crystal & space group & case & functional & remark & result & experiment \\
\hline
Al$_{3}$Ag & - & thin (111)-oriented layer, about 9 Å thick, with Sn for the outermost Ag & WC & doubtful & electronic density of states near the Fermi level (within about 0.2 eV) 0.543 states/eV per atom & - \\
SnCSi$_{6}$ & P$\bar{4}$2m & - & LDA & - & electronic density of states near the Fermi level (within about 0.4 eV) 0.203 states/eV per atom & - \\
CsCuO2 & Cmcm & Zn substituting for Cu, 12.5% Zn & PBEsol & doubtful & theoretical largest gap near E$_{F}$ 0.658 eV & - \\
Mo5Se7Te3 & Cm & - & HSE06@PBE & - & theoretical direct gap E$_{g}$,dir 1.720 eV & - \\
rhombohedral perovskite LaCoO$_{3}$ & - & - & HSEsol & doubtful & largest local magnetic moment (spin contribution) 1.999 Bohr magnetons & - \\
Fe7Co & I4/mmm & neutral Co vacancy, under -2.4% of biaxial strain in the (001) plane, 32-atom cell & PBEsol & - & mean radial shift ⟨Δr⟩ of the defect's first neighbours (negative if inward) -0.068 Å; largest host-atom relaxation distance 0.068 Å & - \\
In$_{2}$GaAs$_{3}$ & Cm & - & r2SCAN+rVV10 & - & theoretical energy band gap 0.21 eV & - \\
Cd$_{3}$HgTe$_{4}$ & P$\bar{4}$3m & - & PBEsol0 & - & theoretical energy band gap 1.78 eV & Cd0.75Hg0.25Te (alloy, F-43m): optical gap = 1.03 eV (film, electrodeposited, annealed at 300 C, optical absorption) \\
In$_{4}$AlGaAs$_{6}$ & Cm & (0 1 0) surface, 12.6 Å film & PBEsol & - & surface energy per unit area 0.57 J/m² & - \\
BiSeI & Pnma & neutral I monovacancy, 24-atom cell & LDA & - & theoretical largest gap near E$_{F}$ 0.967 eV; theoretical HOMO-LUMO gap 0.000 eV & undoped BiSeI (Pnma): band gap = 1.3 eV (experimental value quoted from Springer Materials) \\
HfTiN & Cmmm & - & PBE & - & lowest optical phonon frequency at Γ (imaginary shown as negative) 53.45 1/cm & - \\
ZrSeTe & P3m1 & neutral Te monovacancy, 27-atom cell, from the pure elements & PBE+D3(BJ) & - & formation enthalpy 2.58 eV & - \\
BN & Cmc2$_{1}$ & O-for-N substitution, under +1.6% of biaxial strain in the (11-20) plane, 1 in 16 & PBEsol & - & theoretical largest gap near E$_{F}$ 3.761 eV; theoretical HOMO-LUMO gap 0.173 eV & undoped BN (phase not stated): band gap = 6.4 eV (300 K, indirect) \\
tetragonal AgGaS$_{2}$ & - & (1 1 0) surface, 8.2 Å film & PBE & - & conduction band minimum below the vacuum level 4.38 eV & - \\
VSSe & P6$_{3}$mc & freestanding sheet, 3 layers & MS2 & doubtful & WF 5.54 eV & - \\
BAl$_{3}$P$_{2}$As$_{2}$ & P3m1 & neutral P monovacancy (next to 4 Al), 32-atom cell, from the pure elements & r²SCAN & - & formation enthalpy 4.41 eV & - \\